First-principles data

When ordered PbSn₀.₅Si₀.₅Sb₂ (I-4) (under 1.5 GPa) is calculated with PBEsol, the atomic volume is 27 A^3/atom.
We ran EAM (force field) on Ti₃Pd₄ (I4/mmm) and found that its atomic volume is 17 A^3/atom.
We ran MACE-MPA-0 (machine-learned potential) on ordered Ba₀.₂₅Sr₀.₅Ca₀.₂₅Zr₀.₅Ti₀.₅O₃ (R3m) and found that its atomic volume is 14 A^3/atom.
We ran PBEsol on ordered Ba₀.₅Sr₁.₅Mg₂Bi₂S (Amm2) and found that its atomic volume is 29 A^3/atom.
When cubic antiperovskite Ba₃SnO (under 2 GPa) is calculated with r2SCAN+SOC, the atomic volume is 31 A^3/atom. In experiments on Ba3SnO (Pm-3m) at ambient pressure, the volume is 32.34 Å³/atom (diffraction).
We ran PBEsol on Cu₂CdSnS₃Se (Cm) (ordered Cm structure with 67% unlike-atom pairs) and found that its atomic volume is 22 A^3/atom.
We ran r2SCAN on NiAs-type MgS (P63/mmc) and found that its atomic volume is 18 A^3/atom. As measured, MgS (Fm-3m) has a volume of 17.61 Å³/atom (diffraction).
We ran HSE06+D3(BJ) on C26H10F4S4 (P21/c) (at 0.5 GPa) and found that its atomic volume is 11 A^3/atom. When C26H10F4S4 (P21/c) at ambient pressure is measured, the volume is 11.46 Å³/atom (113 K, diffraction).